r²SCAN predicts that Au5Si (space group P-62m) has a density of states within about 0.2 eV of the Fermi level of 0.346 states/eV per atom.

HSE predicts that HfTiRh2As2 (space group P-4m2) has a calculated band gap of 1.65 eV.

SCAN+rVV10 predicts that In2S2BrI (space group Cm) (remark: doubtful) has a hole mass (harmonic mean over directions) of 0.743 m_e.

r²SCAN predicts that Cs2Ag2SeTe (space group P4mm) has a mean electron effective mass of 0.21 electron masses.

OFR2 gives Ni2AlSi2 (space group P-3m1) a formation energy of -0.42 eV per atom.

HSE predicts that Na2CdSTe (space group P3m1) (+3.38% shear, axes [1-100] and [0001]) has a calculated smallest direct gap of 2.161 eV, an energy relative to the unstrained cell of 1.237 meV/atom and a shear stress of 0.445 GPa.

PET-OMAD-S (machine-learned potential) predicts that Ba4TeO3 (space group Pm-3m) has a shear modulus (Hill average) of 29.03 GPa, a Young's modulus (Hill average) of 72.10 GPa, a highest zone-centre vibration of the computed cell of 220.0 cm⁻¹, a Poisson's ratio (Hill average) of 0.242, a longitudinal speed of sound in a polycrystal of 3.985 km/s and a transverse speed of sound in a polycrystal of 2.326 km/s.

WC gives ZrP (space group R3m) a density of states within about 0.2 eV of the Fermi level of 0.244 states/eV per atom and a mean Fermi velocity of 3.492 10⁵ m/s.

r2SCAN0 predicts that K2SiP2 (space group Ibam) has a calculated band gap of 2.84 eV.

MACE-MPA-0 (machine-learned potential) predicts that TaNi6Sn (space group P4/mmm) has a shear modulus (Hill average) of 92.57 GPa, a Young's modulus (Hill average) of 238.9 GPa, an elastic constant C11 of 295.7 GPa, an elastic constant C12 of 144.0 GPa, an elastic constant C13 of 143.6 GPa and an elastic constant C33 of 261.3 GPa.

HSE predicts that Ba2CaMgC4O12 (space group Pm) has a calculated band gap of 6.56 eV.

HSE predicts that Zr4TiGa (space group P4/mmm) has a density of states within about 0.4 eV of the Fermi level of 0.893 states/eV per atom.

r²SCAN predicts that HfS (space group I41md) (-3% biaxial strain in the (001) plane) has a strain normal to the (001) plane of 2.331 %.

r²SCAN predicts that InScAlN3 (space group C2/m) has a mean electron effective mass of 0.61 electron masses.

GGA-PBEsol gives TaW5 (space group Cmmm) (remark: without LO-TO splitting) a highest zone-center phonon frequency of 219 cm⁻¹.

rev-vdW-DF2 predicts that RbTlSiSe3 (space group P1) (remark: doubtful: it includes the strain energy of another functional's geometry) has a formation energy of -0.72 eV per atom.

LDA predicts that CdZnAl2In2O8 (space group Cm) (remark: doubtful: it includes the strain energy of another functional's geometry) has a formation energy of -2.19 eV per atom.

PET-OMat-S (machine-learned potential) predicts that RbK2AgO2 (space group I4/mmm) (remark: without LO-TO splitting) has a highest zone-center phonon frequency of 492 cm⁻¹.

r²SCAN gives SnSc2Se4 (space group R-3m) a calculated band gap of 0.95 eV.

HSE gives Sn3Ge3Se2Te4 (space group Cm) (at a pressure of 3 GPa) a calculated smallest direct gap of 0.410 eV.

HSE predicts that Ti4CuAgAl6 (space group C2/m) has a transverse speed of sound in a polycrystal of 4.131 km/s and an elastic Debye temperature of 545.0 K.

LDA gives Sr3AsClBr2 (space group P4/mmm) a hole mass (harmonic mean over directions) of 0.314 m_e, a shear modulus (Hill average) of 22.70 GPa, a Young's modulus (Hill average) of 56.75 GPa, an elastic constant C11 of 96.03 GPa and an elastic constant C12 of 10.08 GPa.

r²SCAN predicts that Sr2CaLaIr (space group P4/mmm) has a resistivity at 300 K of 29.0 μΩ cm.

r²SCAN predicts that TiVGe (space group Pmm2) has an electron-phonon coupling constant λ of 0.292 and an electrons' mean free path at 300 K of 5.492 nm.

SevenNet-l3i5+D3(BJ) (machine-learned potential) gives Ta2O5 (space group Pmmn) ((001) in-plane biaxial strain of +4.5%) an energy relative to the unstrained cell of 86.31 meV/atom and a mean in-plane stress, positive in tension of 19.70 GPa.

r2SCAN+SOC gives Mo2Sn3Pb (space group Fmm2) a volume of 21.2 Å³ per atom.

r²SCAN gives LuTiGe (space group P4/nmm) a resistivity from phonons at 300 K (in the basal plane) of 33.77 μΩ cm, a resistivity from phonons at 300 K (along c) of 82.32 μΩ cm, an electron-phonon coupling constant λ of 0.249 and an electrons' mean free path at 300 K of 5.379 nm.

vdW-DF-cx predicts that CaCo2SiGe (space group I4mm) has a volume of 15.2 Å³ per atom.

LDA gives AsCu3 (space group Pm-3m) (at a pressure of 3 GPa) (remark: without LO-TO splitting) a highest zone-center phonon frequency of 222 cm⁻¹.

HSE03 predicts that WAlSe4 (space group Cmmm) has a volume of 22.4 Å³ per atom.

HISS gives W5Ag (space group Cmmm) a density of states within about 0.2 eV of the Fermi level of 0.488 states/eV per atom, a shear modulus (Hill average) of 97.24 GPa, a Young's modulus (Hill average) of 263.0 GPa, a Poisson's ratio (Hill average) of 0.352, a longitudinal speed of sound in a polycrystal of 4.899 km/s and a transverse speed of sound in a polycrystal of 2.340 km/s.

GGA-PBEsol gives InSb ((111) in-plane biaxial strain of +3%) (remark: without LO-TO splitting) a highest zone-center phonon frequency of 167 cm⁻¹. In the lab, unstrained InSb (F-43m) shows a highest zone-centre phonon of 184.8 cm⁻¹.